Calculated properties

[r²SCANh] LaTaTcO6 in F-43m: volume = 13 Å³ per atom
[r²SCAN] brezinaite (Cr3S4) in C2/m: volume = 18 Å³ per atom [expt.: volume = 15.71 Å³/atom (diffraction)]